tetragonal CrNb4 (I4/m, #87) / RPA@r2SCAN (remark: doubtful: it includes the strain energy of another functional's geometry) / heat of formation 0.07 eV atom⁻¹
hexagonal CaGeZn (P63/mmc, #194) / PET-MAD-S 1.6 (machine-learned potential) (remark: without LO-TO splitting) / maximum zone-center phonon frequency (no LO-TO splitting) 237 cm-1
trigonal BiCaI6K (P312, #149), biaxial ε_∥ = +1.6%, (0001) plane / r2SCAN / min. optical phonon freq. at Γ (imag. as negative) 19.17 cm-1 / one-third of the trace of the high-frequency dielectric tensor 3.838 / long-wavelength refractive index n_∞ averaged over polarisation directions 1.959 / double refraction (n_e − n_o) -0.125
rhombohedral nickel(II) stannate (R-3, #148), [11-20] axis strained uniaxially by -1.5% / r2SCAN / largest atomic spin magnetic moment 1.689 Bohr magnetons / elastic strain energy 1.763 meV/atom / uniaxial normal stress (compression negative) -3.358 GPa
orthorhombic O8SnTi3 (C222, #21) / PBEsol / largest normal-mode wavenumber at the simulation cell's Brillouin-zone center 796.6 cm-1 / energy relative to the composition-weighted average of TiO2 and SnO2 in their I41/amd forms 22.25 meV/atom
monoclinic S3SeSr5Te (Cm, #8) / r2SCAN / harmonic average of the effective mass of holes over crystal directions 0.527 m0 / largest normal-mode wavenumber at the simulation cell's Brillouin-zone center 228.2 cm-1 / energy relative to the composition-weighted average of Sr5Se4Te and Sr5S4Te in their I4/m forms 3.282 meV/atom
orthorhombic NbPd (Pmma, #51) / r2SCAN / min. optical phonon freq. at Γ (imag. as negative) 63.68 cm-1
CsInRuH6 (P312) / PBEsol (remark: doubtful) / harmonic average of the effective mass of holes over crystal directions 1.363 m0
Cd4Zn3S6Se (R3m), -0.5% biaxial strain in the (0001) plane / Stillinger-Weber (force field) / min. optical phonon freq. at Γ (imag. as negative) 34.99 cm-1
cubic KLiO6Ta2 (Fm-3m, #225) / r2SCAN / largest normal-mode wavenumber at the simulation cell's Brillouin-zone center 966.1 cm-1
tetragonal lithium fluoride (I4/mmm, #139) / rVV10 (remark: doubtful: two programs disagree under rVV10) / volume 10.4 Å³/atom; vs experimental value: LiF (Fm-3m): volume 8.17 Å³/atom (diffraction)
ilmenite-type zinc metatitanate, biaxial ε_∥ = +1.2%, (0001) plane / PBEsol / volume 10.4 Å³/atom
orthorhombic BaInPtSn2 (Imm2, #44), biaxial ε_∥ = +0.8%, (001) plane / PBEsol / density of electronic states g(E) within roughly 0.2 eV on either side of the Fermi level 0.409 states/eV per atom / elastic strain energy 0.958 meV/atom / half-trace of the in-plane stress tensor (compression negative) 0.712 GPa
Pb3Ga2O6 (I4/mmm) / PBEsol / min. optical phonon freq. at Γ (imag. as negative) -69.19 cm-1 / one-third of the trace of the high-frequency dielectric tensor 7.387 / long-wavelength refractive index n_∞ averaged over polarisation directions 2.718
tetragonal Ba3Cu2O5Sc2Se2 (I4/mmm, #139) / HSE06 / calculated smallest direct gap 2.873 eV; vs experimental value: band gap 3.09 eV (powder, diffuse reflectance)
orthorhombic AgPS (Pnma, #62), biaxial ε_∥ = +2.4%, (001) plane / PET-OMAD-S (machine-learned potential) / elastic strain energy 4.827 meV/atom / half-trace of the in-plane stress tensor (compression negative) 1.576 GPa
CoO2Pt delafossite, biaxial ε_∥ = -1.2%, (0001) plane / r2SCAN (remark: without LO-TO splitting) / maximum zone-center phonon frequency (no LO-TO splitting) 734 cm-1; vs experimental value: unstrained CoO2Pt (delafossite, R-3m): highest zone-centre phonon 728 cm⁻¹ (A1g, highest of Raman-active modes only, Raman scattering)
orthorhombic AuB4Ba2Ir2Rh (C222, #21) / SCAN+rVV10 / density of electronic states g(E) within roughly 0.2 eV on either side of the Fermi level 0.335 states/eV per atom
monoclinic Ge2S3Se (Pm, #6) / r2SCAN+rVV10 (remark: without LO-TO splitting) / maximum zone-center phonon frequency (no LO-TO splitting) 380 cm-1
hexagonal InSn2Ti6 (P-62m, #189) / LDA / volume 18.0 Å³/atom
L12 Ni3Ge (Pm-3m), +1.6% uniaxial strain along [111], other dimensions held / r2SCAN / average nearest-neighbour interatomic distance 2.498 Å / shortest Ge–neighbor distance in the first coordination shell 2.498 Å / maximum first-shell Ge–neighbour separation r_max 2.525 Å
tetragonal P3Rh4Y (P4/mmm, #123), in the CaRh4P3 lattice / PBEsol+DMFT / largest screened d-shell local moment in the paramagnetic phase 0.000 Bohr magnetons / largest instantaneous d-shell magnetic moment 1.201 Bohr magnetons / ratio of the quasiparticle effective mass to the band mass 1.081
tetragonal GeNbRu4Zn2 (P4/mmm, #123) / r2SCAN / theoretical density 10.46 g/cm³ / average nearest-neighbour interatomic distance 2.605 Å / a-axis lattice constant 4.278 Å / unit cell dimension c 6.079 Å / ⟨d⟩ from the Nb site to its 14 NNs 2.820 Å
tetragonal GeO4Si (I41md, #109), [110] axis strained uniaxially by +1% / r2SCAN / volume 8.6 Å³/atom
hexagonal NSiTi2 (P63/mmc, #194) / r2SCAN / electron-phonon resistivity at 300 K 12.8 μΩ cm
EuAl2GaSi (I4mm) / r2SCAN+SOC / magnetization M 1.41 Bohr magnetons per atom
orthorhombic C2Ge6PbSi7 (Imm2, #44), [001] axis strained uniaxially by +1.6% / r2SCAN / density of electronic states g(E) within roughly 0.4 eV on either side of the Fermi level 0.192 states/eV per atom / elastic strain energy 1.326 meV/atom / uniaxial normal stress (compression negative) 1.481 GPa
rhombohedral AlN4Sc3 (R-3m, #166) / PBEsol / min. optical phonon freq. at Γ (imag. as negative) 151.5 cm-1 / average κ_L at 300 K 21.24 W m-1 K-1 / κ_L perpendicular to c at 300 K 22.09 W m-1 K-1 / κ_ph ∥ c at 300 K 19.54 W m-1 K-1 / isotropic average of the lattice thermal conductivity tensor at 300 K in the absence of isotopic disorder 21.24 W m-1 K-1
KCaP (P4/nmm) / PET-MAD-S 1.6 (machine-learned potential) / min. optical phonon freq. at Γ (imag. as negative) 81.44 cm-1
GaAlBi2 (R3m) / vdW-DF / volume 35.7 Å³/atom
ScRhAu2 (P4/mmm), +3% uniaxial strain along [110] / r2SCAN / min. optical phonon freq. at Γ (imag. as negative) 93.51 cm-1
cubic Al6BGaN8 (F-43m, #216), P = 4.5 GPa / HSE06+BSE / n(589 nm) with excitonic effects 2.220